DFT results

At the vdW-DF3-opt1 level, BaSF in C2/m, No. 12 shows a theoretical energy gap of 2.4 eV. As measured, it has a band gap of 2.7 eV (optical reflectance).
According to DFT-HSE06, SrMgLaIn in P4mm, No. 99 has a theoretical energy gap of 0.0 eV.
At the LDA+SOC level, the (10-10) surface of NbMoCo4 in P-3m1 (4.0 Å film) shows a theoretical energy gap of 0.0 eV.
According to DFT-HSE06, a Zr3Al2(100) slab in P42/mnm, No. 136 (3.8 Å thick film) has a theoretical energy gap of 0.0 eV. When bulk Zr3Al2 (P42/mnm) is measured, the band gap is 0 eV (metallic, no gap).
At the PBEsol+DMFT level, Mo2Si in P-31m, No. 162 shows a theoretical energy gap of 0.0 eV.
At the DFT-HSE06 level, the (001) surface of Rh4Pd in Immm (13.5 Å film) shows a theoretical energy gap of 0.0 eV.
According to DFT-HSE06, a (11-20)-oriented film of CoCu2Al (roughly 8 angstroms thick) has a theoretical energy gap of 0.0 eV.
According to DFT-r2SCAN, a Sc4RuZn(101) slab in P4/mmm, No. 123 (12.4 Å thick film) has a theoretical energy gap of 0.0 eV.
At the HISS level, a BaZn2InSn(100) slab in P4/nmm, No. 129 (9.3 Å thick film) shows a theoretical energy gap of 0.0 eV.
At the DFT-HSE06 level, CsBrF6 (cesium hexafluorobromate) in R-3m, No. 166 shows a theoretical energy gap of 5.0 eV.
According to DFT-r2SCAN, ordered Hf2Sb0.25As0.75 in Amm2, No. 38 has a theoretical energy gap of 0.0 eV.
According to WC, the (100) face of KAuO2 (potassium aurate) in Cmcm, No. 63 (10.8 Å thick film) has a theoretical energy gap of 0.7 eV.
At the HSE12s level, a (0001) film of CrAl3 (about 9 Å thick) shows a theoretical energy gap of 0.0 eV.
At the DFT-HSE06 level, delafossite ScAgO2 in R-3m shows a theoretical energy gap of 3.5 eV. When it is measured, the optical gap is 3.8 eV (powder, diffuse reflectance).
At the DFT-HSE06 level, MoIr2Co in I4/mmm, No. 139 shows a theoretical energy gap of 0.0 eV.
According to DFT-HSE06, a CoCrP2(010) slab in P21/m, No. 11 (6.1 Å thick film) has a theoretical energy gap of 0.0 eV.